Q: What does PET-MAD-S 1.6 (machine-learned potential) give for La4O4TeS [Cmmm] (-0.8% biaxial strain in the (100) plane)?
A: The atomic volume is 20.8 Å3/atom.

Task: estimate the HSE result for discandium carbide (Sc$_2$C) [P$\bar{3}$m1] (-1% biaxial strain in the (0001) plane).
Answer: atomic volume 17.6 Å3/atom

Q: What does LDA give for MgIr$_2$Ga [P4/mmm]?
A: The atomic volume is 13.8 Å3/atom.

Q: What does LDA give for CsKScInCl$_6$ [R3]?
A: The atomic volume is 28.7 Å3/atom.

Task: estimate the HSE result for Y$_6$In$_2$GaP$_3$ [C2/m].
Answer: atomic volume 25.7 Å3/atom

Q: What does PET-OMat-S+D3(BJ) (machine-learned potential) give for NaAg$_2$ScCl$_6$ [R$\bar{3}$]?
A: The atomic volume is 23.5 Å3/atom.

Q: What does MS1 give for ScInOSe2 [P4/nmm]?
A: The atomic volume is 21.2 Å3/atom.

Q: What does r²SCAN give for Cs2RbTlPd2S4 [Cm]?
A: The atomic volume is 28.3 Å3/atom.

Q: What does Stillinger-Weber (force field) give for zinc-blende ZnSe (+1.5% uniaxial strain along [110])?
A: The atomic volume is 22.9 Å3/atom.
In the lab, unstrained ZnSe (F-43m) shows a volume of 22.76 Å³/atom (diffraction).

Task: estimate the r²SCAN result for CaCu$_2$Te$_2$ [P$\bar{3}$m1].
Answer: atomic volume 23.9 Å3/atom

Q: What does PET-MAD-S 1.6 (machine-learned potential) give for chalcopyrite copper indium sulfide (-3% biaxial strain in the (001) plane)?
A: The atomic volume is 20.7 Å3/atom.
As measured, unstrained CuInS2 (I-42d) has a volume of 21.04 Å³/atom (diffraction).

Task: estimate the HSE result for Y$_2$AgAuS$_4$ [Pm].
Answer: atomic volume 23.6 Å3/atom

Task: estimate the HSE result for cubic Laves phase NbCo$_2$.
Answer: atomic volume 12.3 Å3/atom
In experiments on it, the volume is 12.95 Å³/atom (diffraction).

Task: estimate the r²SCAN result for Mg$_6$CuAl [Amm2].
Answer: atomic volume 19.6 Å3/atom

Q: What does PET-OMAD-S (machine-learned potential) give for HfZr3Pb8 [Cm]?
A: The atomic volume is 24.6 Å3/atom.

Task: estimate the PET-OMat-S+D3(BJ) (machine-learned potential) result for AlIn$_3$S$_6$ [Cm].
Answer: atomic volume 28.0 Å3/atom